triclinic Gd2Co2B3C (P1, #1), pressure: 6 GPa by DFT (PBEsol) => a 3.700 Å, b 3.761 Å, lattice constant c 7.263 Å, crystal density 7.939 g/cm3, mean nearest-neighbour distance 1.911 Å, shortest Gd nearest-neighbour distance 2.615 Å
rhombohedral Sr3Ga2O6 (strontium gallium oxide) (R-3c, #167) by hybrid DFT (HSE06) => a 9.865 Å, lattice constant c 12.30 Å, crystal density 4.788 g/cm3, mean nearest-neighbour distance 1.964 Å
rhombohedral VMn2GaO6 (vanadium manganese gallium oxide) (R3, #146), -1.6% (0001) biaxial strain by DFT (r2SCAN) => a 4.981 Å, lattice constant c 13.87 Å, crystal density 5.461 g/cm3, mean nearest-neighbour distance 1.928 Å, shortest O nearest-neighbour distance 1.910 Å, largest O–ligand distance in the first coordination shell 2.107 Å
cubic V6RuPd intermetallic (Pm-3, #200) by DFT (r2SCAN) => a 4.766 Å, crystal density 7.873 g/cm3, mean nearest-neighbour distance 2.433 Å
tetragonal KNaTlPO4 (I-4, #82) by hybrid DFT (HSE06) => a 5.931 Å, lattice constant c 7.398 Å, crystal density 4.613 g/cm3, mean nearest-neighbour distance 1.968 Å
orthorhombic C2N2Te3 (Pnma, #62), +3.6% (100) biaxial strain by r2SCAN+D3(BJ) => a 9.930 Å, b 15.18 Å, lattice constant c 4.954 Å, crystal density 3.867 g/cm3, mean nearest-neighbour distance 1.644 Å, shortest Te nearest-neighbour distance 2.059 Å
triclinic Cu3AgNb4O12 (copper silver niobium oxide) (P1, #1), pressure: 5 GPa by DFT (r2SCAN) => a 5.179 Å, b 5.578 Å, lattice constant c 7.669 Å, crystal density 6.479 g/cm3, mean nearest-neighbour distance 1.931 Å, shortest O nearest-neighbour distance 1.870 Å
ZrMnIr (Imma) by DFT (PBEsol) => a 4.863 Å, b 5.305 Å, lattice constant c 7.185 Å, crystal density 12.12 g/cm3, mean nearest-neighbour distance 2.626 Å
orthorhombic KLaHf2O6 (potassium lanthanum hafnium oxide) (Amm2, #38), pressure: 7.5 GPa by DFT (PBEsol) => a 8.133 Å, b 5.668 Å, lattice constant c 5.669 Å, crystal density 8.019 g/cm3, mean nearest-neighbour distance 2.164 Å, shortest K nearest-neighbour distance 2.825 Å
tetragonal Y4Hf3 intermetallic (I4/mmm, #139), +3% (001) biaxial strain by DFT (r2SCAN) => a 3.383 Å, lattice constant c 34.51 Å, crystal density 7.492 g/cm3, mean nearest-neighbour distance 3.282 Å, shortest Hf nearest-neighbour distance 3.114 Å, largest Hf–ligand distance in the first coordination shell 3.383 Å
tetragonal MgCuSTe (P4/mmm, #123), pressure: 3 GPa by DFT (r2SCAN) => a 3.693 Å, lattice constant c 5.608 Å, crystal density 5.374 g/cm3, mean nearest-neighbour distance 2.611 Å, shortest Mg nearest-neighbour distance 2.611 Å, largest Mg–ligand distance in the first coordination shell 2.804 Å
monoclinic SnGe (tin germanide) (C2/m, #12), -1.6% (001) biaxial strain by DFT (r2SCAN) => a 14.07 Å, b 4.265 Å, lattice constant c 7.585 Å, crystal density 5.653 g/cm3, mean nearest-neighbour distance 2.545 Å, shortest Sn nearest-neighbour distance 2.630 Å
trigonal Ti3MoAl2 intermetallic (P-3m1, #164), -0.75% axial strain in the [0001] direction by DFT (r2SCAN) => a 4.485 Å, lattice constant c 5.470 Å, crystal density 5.115 g/cm3, mean nearest-neighbour distance 2.674 Å, shortest Ti nearest-neighbour distance 2.644 Å, largest Ti–ligand distance in the first coordination shell 3.241 Å
Cr5Ir (P4/mmm) by DFT (r2SCAN) (remark: doubtful) => a 2.962 Å, lattice constant c 9.052 Å, crystal density 9.456 g/cm3, mean nearest-neighbour distance 2.558 Å, shortest Ir nearest-neighbour distance 2.644 Å, largest Ir–ligand distance in the first coordination shell 3.042 Å
monoclinic Hf2VSe6 (hafnium vanadium selenide) (C2/m, #12) by rev-vdW-DF2 => a 16.24 Å, b 3.617 Å, lattice constant c 7.652 Å, crystal density 6.811 g/cm3, mean nearest-neighbour distance 2.594 Å, β (conventional cell) 107.0 °
monoclinic In6Te2S (C2/m, #12) by DFT (r2SCAN) => a 13.36 Å, b 4.297 Å, lattice constant c 9.268 Å, crystal density 6.106 g/cm3, mean nearest-neighbour distance 2.978 Å, β (conventional cell) 93.41 °
orthorhombic CaV4O10 (calcium vanadium oxide) (Pmm2, #25), FM by DFT (r2SCAN) => a 3.596 Å, b 11.30 Å, lattice constant c 4.726 Å, crystal density 3.492 g/cm3, mean nearest-neighbour distance 1.776 Å
C40 TiSi2 (P6222), +1.5% uniaxial strain along [1-100] by DFT (r2SCAN) => a 4.756 Å, lattice constant c 6.553 Å, crystal density 4.072 g/cm3, mean nearest-neighbour distance 2.565 Å, shortest Ti nearest-neighbour distance 2.585 Å, largest Ti–ligand distance in the first coordination shell 2.801 Å [measured: TiSi2 (P6422): a = 4.69, c = 6.49 Å (film, Bragg-Brentano X-ray diffraction); unstrained TiSi2 (Fddd): density = 4.13 g/cm³ (pycnometry)]
hexagonal BaAlBO3F2 (P6_3/m, #176), pressure: 12 GPa by hybrid DFT (HSE06) => a 4.758 Å, lattice constant c 8.827 Å, crystal density 5.012 g/cm3, mean nearest-neighbour distance 1.700 Å, shortest Ba nearest-neighbour distance 2.760 Å, largest Ba–ligand distance in the first coordination shell 2.774 Å [measured: BaAlBO3F2 (P63/m) at ambient pressure: a = 4.882, c = 9.398 Å (diffraction)]
triclinic C3Te8 (P-1, #2), pressure: 1 GPa by r2SCAN+D3(BJ) => a 4.572 Å, b 10.60 Å, lattice constant c 13.17 Å, crystal density 5.717 g/cm3, mean nearest-neighbour distance 2.135 Å, mean first-shell distance at the Te site 2.418 Å
monoclinic Y2Co2CIn2 (C2/m, #12), pressure: 2.5 GPa by DFT (r2SCAN) => a 11.20 Å, b 3.879 Å, lattice constant c 7.342 Å, crystal density 7.005 g/cm3, mean nearest-neighbour distance 2.204 Å, shortest Co nearest-neighbour distance 1.753 Å
trigonal Zn3Hg3S4Te2 (P3m1, #156) by DFT (r2SCAN) => a 4.118 Å, lattice constant c 20.91 Å, crystal density 6.388 g/cm3, mean nearest-neighbour distance 2.491 Å
orthorhombic LaCrC2 (lanthanum chromium carbide) (Amm2, #38), pressure: 4 GPa by DFT (PBEsol) => a 4.024 Å, b 4.620 Å, lattice constant c 5.917 Å, crystal density 6.489 g/cm3, mean nearest-neighbour distance 1.865 Å, shortest C nearest-neighbour distance 1.439 Å
LuHI2 (P63/mmc), -0.8% uniaxial strain along [11-20] by HSE06+D3 => a 3.914 Å, mean nearest-neighbour distance 2.655 Å, shortest I nearest-neighbour distance 3.066 Å, largest I–ligand distance in the first coordination shell 3.076 Å